Calculated properties

[PBEsol] alpha-quartz SiO2 in P3121, No. 152: volume = 12.1 Å³/atom [lab value: volume = 13.03 Å³/atom (diffraction)]
[PBE] FeZnSb4 in P21/c, No. 14: volume = 30.9 Å³/atom
[r²SCAN] ordered W0.5Mo0.5Al5 in P312, No. 149, under 8 GPa: volume = 14.3 Å³/atom
[PBEsol] Mn2HfTiO6 in R3: volume = 11.1 Å³/atom
[PBE] InGaAlAs3 in P3m1, No. 156: volume = 25.6 Å³/atom
[PBEsol] ScTe in P63/mmc, No. 194: volume = 24.4 Å³/atom [lab value: volume = 24.71 Å³/atom (293 K, diffraction)]
[SevenNet-l3i5 (machine-learned potential)] Sn4Si3C in P3m1: volume = 25.0 Å³/atom
[PBEsol] Cu2CdSnO4 in P-3m1, +1.5% biaxial strain in the (0001) plane: volume = 14.7 Å³/atom
[AM05] TaMoC2 in P4/mmm, +2% uniaxial strain along [110]: volume = 10.7 Å³/atom
[LDA] CaSnO3 in R3m, at 8 GPa: volume = 12.3 Å³/atom [lab value: CaSnO3 (Pm-3m) at ambient pressure: volume = 10.97 Å³/atom (diffraction)]
[PBEsol] CuGaI4 in I-4, No. 82, +0.75% isotropic strain within the (001) plane: volume = 35.8 Å³/atom [lab value: unstrained CuGaI4 (I-4): volume = 35.91 Å³/atom (diffraction)]
[CHGNet 0.3.0 (machine-learned potential)] CoNi3Si8 in Cmmm, No. 65: volume = 13.1 Å³/atom
[SevenNet-0 (machine-learned potential)] HfO2 in Pca21: volume = 11.2 Å³/atom [lab value: HfO2 (P21/c): volume = 11.53 Å³/atom (diffraction)]
[PET-OMat-S (machine-learned potential)] LaAlO3 in Imma, No. 74: volume = 11.1 Å³/atom [lab value: LaAlO3 (Pm-3m): volume = 11.11 Å³/atom (diffraction)]
[PET-MAD-S 1.6 (machine-learned potential)] CsGeBr2I in Amm2, No. 38: volume = 39.1 Å³/atom
[MEAM (force field)] L12 Pt3Ni, +1% isotropic strain within the (001) plane: volume = 14.2 Å³/atom